With DFT-PBEsol, we obtain for rock-salt scandium monoselenide (space group No. 225) a mean atomic volume of 19.6 A^3/atom. Experimentally, it has a volume of 20.09 Å³/atom (diffraction).

With rev-vdW-DF2, we obtain for PtGe3S2Se2 (space group No. 44) a mean atomic volume of 19.7 A^3/atom.

Calculations on yttrium orthotantalate (YTaO4) (space group No. 115) with DFT (LDA) yield a mean atomic volume of 10.9 A^3/atom. As measured, YTaO4 (P2/c) has a volume of 12.21 Å³/atom (diffraction).

With DFT-PBE, we obtain for Zn2SSe (space group No. 156) a mean atomic volume of 22.0 A^3/atom.

Calculations on InGaAlP3 (space group No. 156) (-2% biaxial strain in the (0001) plane) with AM05 yield a mean atomic volume of 21.3 A^3/atom.

With PET-MAD-S 1.6 (machine-learned potential), we obtain for copper indium disulfide (CuInS2) (space group No. 156) a mean atomic volume of 21.2 A^3/atom. Measurements on CuInS2 (I-42d) find a volume of 21.20 Å³/atom (diffraction).

Calculations on YNbSe2Te2 (space group P-6m2) (at 4 GPa) with rev-vdW-DF2 yield a mean atomic volume of 25.0 A^3/atom.

With DFT-PBEsol, we obtain for MnZn3 (space group No. 194) (+1% uniaxial strain along [1-100]) a mean atomic volume of 13.3 A^3/atom. In experiments on unstrained MnZn3 (Pm-3m), the volume is 14.38 Å³/atom (diffraction).

With PET-MAD-S 1.6 (machine-learned potential), we obtain for AgZn2InSe4 (space group Pm) a mean atomic volume of 25.3 A^3/atom.

Calculations on manganese(II) metavanadate (MnV2O6) (space group No. 12) with DFT-PBE yield a mean atomic volume of 13.7 A^3/atom.

With WC, we obtain for WMoC (space group No. 156) a mean atomic volume of 12.3 A^3/atom.

Calculations on WMoO4 (space group P-6m2) (-3% biaxial strain in the (0001) plane) with PET-OMat-S+D3(BJ) (machine-learned potential) yield a mean atomic volume of 11.1 A^3/atom.

Calculations on In2AlP2As (space group No. 156) (at 0.5 GPa) with MACE-MPA-0 (machine-learned potential) yield a mean atomic volume of 25.3 A^3/atom.

With DFT-PBEsol, we obtain for ScTaPb2 (space group Amm2) a mean atomic volume of 22.2 A^3/atom.

Calculations on Sc2AuSn (space group No. 216) with DFT-PBEsol yield a mean atomic volume of 20.4 A^3/atom.

Calculations on AgInCuSn (space group No. 6) (at 6 GPa) with DFT-PBEsol yield a mean atomic volume of 18.2 A^3/atom.

Calculations on MgCdZnO3 (space group No. 156) with MACE-MPA-0 (machine-learned potential) yield a mean atomic volume of 13.8 A^3/atom.

Calculations on CaZn3O4 (space group No. 38) (-1% biaxial strain in the (010) plane) with DFT (LDA) yield a mean atomic volume of 12.9 A^3/atom.

With DFT-PBEsol, we obtain for TaNbN2 (space group P3m1) a mean atomic volume of 12.8 A^3/atom.

With PET-OMat-S (machine-learned potential), we obtain for L12 Ni3Pt a mean atomic volume of 12.1 A^3/atom.

With DFT-PBEsol, we obtain for TiWRu2 (space group P4/mmm) a mean atomic volume of 14.3 A^3/atom.

Calculations on Sb2Te3 (space group R-3m) (at 4.5 GPa) with CHGNet 0.3.0+D3(BJ) (machine-learned potential) yield a mean atomic volume of 28.9 A^3/atom. Experimentally, Sb2Te3 (R-3m) at ambient pressure has a volume of 31.97 Å³/atom (302 K, diffraction).

Calculations on epsilon-iron monosilicide (space group No. 198) with DFT (r2SCAN) yield a mean atomic volume of 10.7 A^3/atom.

Calculations on Hf2ZrCr2N5 (space group No. 160) with DFT-PBEsol yield a mean atomic volume of 10.3 A^3/atom.

With PET-OMat-S (machine-learned potential), we obtain for Mn7FeNi8 (space group No. 69) (+0.5% uniaxial strain along [100]) (remark: doubtful) a mean atomic volume of 12.3 A^3/atom.

With PET-OMAD-S (machine-learned potential), we obtain for HfTiTaN3 (space group No. 164) a mean atomic volume of 10.4 A^3/atom.

With DFT-PBEsol, we obtain for TaTiRu2Co2 (space group No. 44) (-3% biaxial strain in the (010) plane) a mean atomic volume of 13.1 A^3/atom.

Calculations on hafnium(IV) silicate (HfSiO4) (space group No. 5) (at 3 GPa) with PET-MAD-S 1.6 (machine-learned potential) yield a mean atomic volume of 14.1 A^3/atom. When HfSiO4 (I41/amd) at ambient pressure is measured, the volume is 10.73 Å³/atom (diffraction).

With r2SCAN+rVV10, we obtain for cubic lead(II) zirconate (space group No. 221) a mean atomic volume of 14.3 A^3/atom. Experiment gives PbZrO3 (Pbam) a volume of 14.25 Å³/atom (300 K, diffraction).

With PET-OMat-S (machine-learned potential), we obtain for ZrSi (space group P63/mmc) (+1.6% biaxial strain in the (0001) plane) a mean atomic volume of 21.2 A^3/atom. Measurements on unstrained ZrSi (Cmcm) find a volume of 17.49 Å³/atom (diffraction).

Calculations on sodium ferrite (NaFeO2) (space group No. 12) with DFT-PBE yield a mean atomic volume of 10.9 A^3/atom. Experiment gives NaFeO2 (Pna21) a volume of 13.60 Å³/atom (diffraction).

With MACE-MPA-0 (machine-learned potential), we obtain for CdHg5Te6 (space group No. 157) a mean atomic volume of 37.0 A^3/atom.